crystal & symmetry & theory & cell volume per atom [Å3/atom] & measured \\
\hline
CaBi2Mg2Si3O12 & I4_1/acd & HSE06 & 11.5 & - \\
rock-salt indium phosphide & Fm-3m & r2SCAN & 20.7 & InP (F-43m): volume = 25.27 Å³/atom (diffraction) \\
Sc2TcAl & Fm-3m & r2SCAN+rVV10 & 17.8 & - \\
TiV2O6 & P4_2/mnm & r2SCAN+U & 10.0 & - \\
Rh3Cu2Al5 & R-3m & r2SCAN & 13.2 & - \\
Li2In2AlGe2As & Imm2 & r2SCAN & 21.6 & - \\
Zr10Co5Ir4CuSn2Bi8 & P-4 & r2SCAN & 20.8 & - \\
CdZn3Se2S2 & P-4m2 & HSE06 & 22.8 & - \\